Q: What does Boltzmann equation in PET-MAD, on a structure that the potential relaxed and DFT didn't give for Al2O3 [R-3c] (temperature: 300, grain: 20)?
A: The isotropic average of the lattice thermal conductivity κl at 300 K from MLP-based BTE calculations is 31.22 W/(m·K), the maximum directional lattice thermal conductivity κ_lat at T = 300 K (BTE with MLIP force constants) is 33.78 W/(m·K), the min. principal κL (300 K, BTE, MLIP) is 29.94 W/(m·K), the lattice thermal conductivity anisotropy ratio κ_max/κ_min at 300 K (BTE, machine-learned potential) is 1.13, the Tr(κL)/3 of the isotope-pure crystal at 300 K from the phonon Boltzmann equation with an ML interatomic potential is 31.26 W/(m·K) and the mean relative phonon linewidth at 300 K (BTE, machine-learning potential) is 0.80 %.
Experimentally, it has a thermal conductivity of 30 W/(m K) (300 K).

Task: estimate the Boltzmann equation in PET-MAD, on a structure that the potential relaxed and DFT didn't result for OsBe4Si [F-43m] (temperature: 300).
Answer: isotropic average of the lattice thermal conductivity κl at 300 K from MLP-based BTE calculations 17.27 W/(m·K), maximum directional lattice thermal conductivity κ_lat at T = 300 K (BTE with MLIP force constants) 17.27 W/(m·K), min. principal κL (300 K, BTE, MLIP) 17.27 W/(m·K), lattice thermal conductivity anisotropy ratio κ_max/κ_min at 300 K (BTE, machine-learned potential) 1.00, Tr(κL)/3 of the isotope-pure crystal at 300 K from the phonon Boltzmann equation with an ML interatomic potential 17.43 W/(m·K) and mean relative phonon linewidth at 300 K (BTE, machine-learning potential) 1.01 %

Q: What does Boltzmann equation in PET-MAD, on a structure that the potential relaxed and DFT didn't give for TiTaIrPtSi2 [Pmm2] (temperature: 300)?
A: The isotropic average of the lattice thermal conductivity κl at 300 K from MLP-based BTE calculations is 33.25 W/(m·K), the maximum directional lattice thermal conductivity κ_lat at T = 300 K (BTE with MLIP force constants) is 35.22 W/(m·K), the min. principal κL (300 K, BTE, MLIP) is 30.75 W/(m·K), the lattice thermal conductivity anisotropy ratio κ_max/κ_min at 300 K (BTE, machine-learned potential) is 1.15, the Tr(κL)/3 of the isotope-pure crystal at 300 K from the phonon Boltzmann equation with an ML interatomic potential is 33.92 W/(m·K) and the mean relative phonon linewidth at 300 K (BTE, machine-learning potential) is 0.27 %.

Q: What does Boltzmann equation in PET-MAD, on a structure that the potential relaxed and DFT didn't give for NaScS2 [No. 164] (temperature: 300, grain: 20)?
A: The isotropic average of the lattice thermal conductivity κl at 300 K from MLP-based BTE calculations is 6.32 W/(m·K), the maximum directional lattice thermal conductivity κ_lat at T = 300 K (BTE with MLIP force constants) is 8.07 W/(m·K), the min. principal κL (300 K, BTE, MLIP) is 2.82 W/(m·K), the lattice thermal conductivity anisotropy ratio κ_max/κ_min at 300 K (BTE, machine-learned potential) is 2.87, the Tr(κL)/3 of the isotope-pure crystal at 300 K from the phonon Boltzmann equation with an ML interatomic potential is 6.35 W/(m·K) and the mean relative phonon linewidth at 300 K (BTE, machine-learning potential) is 1.60 %.

Task: estimate the Boltzmann equation in PET-MAD, on a structure that the potential relaxed and DFT didn't result for LiGa3N3H [No. 156] (temperature: 300).
Answer: isotropic average of the lattice thermal conductivity κl at 300 K from MLP-based BTE calculations 19.38 W/(m·K), Tr(κL)/3 of the isotope-pure crystal at 300 K from the phonon Boltzmann equation with an ML interatomic potential 20.22 W/(m·K), mean relative phonon linewidth at 300 K (BTE, machine-learning potential) 1.34 %, κC/(κP + κC) at 300 K (phonon BTE, ML potential) 0.85 %, four-phonon scattering fraction for heat-carrying phonons at 300 K (BTE, MLIP) 12.4 % and κ-weighted median phonon MFP (MLIP, BTE, 300 K) 57.2 nm

Task: estimate the Boltzmann equation in PET-MAD, on a structure that the potential relaxed and DFT didn't result for Mg4B6O13 [No. 217] (temperature: 300).
Answer: isotropic average of the lattice thermal conductivity κl at 300 K from MLP-based BTE calculations 23.74 W/(m·K), maximum directional lattice thermal conductivity κ_lat at T = 300 K (BTE with MLIP force constants) 23.74 W/(m·K), min. principal κL (300 K, BTE, MLIP) 23.74 W/(m·K), lattice thermal conductivity anisotropy ratio κ_max/κ_min at 300 K (BTE, machine-learned potential) 1.00, Tr(κL)/3 of the isotope-pure crystal at 300 K from the phonon Boltzmann equation with an ML interatomic potential 24.18 W/(m·K) and mean relative phonon linewidth at 300 K (BTE, machine-learning potential) 0.81 %

Task: estimate the Boltzmann equation in PET-MAD, on a structure that the potential relaxed and DFT didn't result for WBSe3 [No. 164] (temperature: 300).
Answer: isotropic average of the lattice thermal conductivity κl at 300 K from MLP-based BTE calculations 44.02 W/(m·K), Tr(κL)/3 of the isotope-pure crystal at 300 K from the phonon Boltzmann equation with an ML interatomic potential 60.33 W/(m·K), mean relative phonon linewidth at 300 K (BTE, machine-learning potential) 0.27 %, κC/(κP + κC) at 300 K (phonon BTE, ML potential) 0.27 %, four-phonon scattering fraction for heat-carrying phonons at 300 K (BTE, MLIP) 3.7 % and κ-weighted median phonon MFP (MLIP, BTE, 300 K) 128.4 nm

Q: What does Boltzmann equation in PET-MAD, on a structure that the potential relaxed and DFT didn't give for LiCuO2 [No. 12] (temperature: 300)?
A: The isotropic average of the lattice thermal conductivity κl at 300 K from MLP-based BTE calculations is 13.43 W/(m·K), the maximum directional lattice thermal conductivity κ_lat at T = 300 K (BTE with MLIP force constants) is 30.05 W/(m·K), the min. principal κL (300 K, BTE, MLIP) is 4.21 W/(m·K), the lattice thermal conductivity anisotropy ratio κ_max/κ_min at 300 K (BTE, machine-learned potential) is 7.13, the Tr(κL)/3 of the isotope-pure crystal at 300 K from the phonon Boltzmann equation with an ML interatomic potential is 13.56 W/(m·K) and the mean relative phonon linewidth at 300 K (BTE, machine-learning potential) is 4.09 %.